First-principles data

BiLu$_2$Pd$_4$Tl in P4/mmm, No. 123 by r2SCAN => volume 19 A^3/atom
ClRhS in F$\bar{4}$3m, No. 216 by r2SCAN+rVV10 => volume 21 A^3/atom
CsEuBr3 in Pnma by r2SCAN+rVV10 => volume 39 A^3/atom [experimental value: volume = 40.32 Å³/atom (299 K, diffraction)]
ZrPtSn in P-62c by r2SCAN => volume 20 A^3/atom
GaMn$_6$Pt in P$\bar{6}$m2, No. 187 by r2SCAN => volume 15 A^3/atom
BCsO$_2$ in Fd$\bar{3}$m, No. 227 by HSE06 => volume 12 A^3/atom [experimental value: BCsO2 (R-3c): volume = 18.71 Å³/atom (diffraction)]
F$_6$NiV in R$\bar{3}$, No. 148 by r2SCAN+U => volume 12 A^3/atom
Co$_2$O$_4$Sr in Ama2, No. 40 by r2SCAN+U => volume 14 A^3/atom
In$_2$MgO$_4$ in Imma, No. 74 by r2SCAN => volume 13 A^3/atom
Bi2WO6 in Fmm2 by r2SCAN => volume 14 A^3/atom [experimental value: Bi2WO6 (Pca21): volume = 13.53 Å³/atom (296 K, diffraction)]
CrF$_4$Li in I4$_1$md, No. 109 by PBE => volume 11 A^3/atom
LaCo9Si4 in I4/mcm by r2SCAN => volume 12 A^3/atom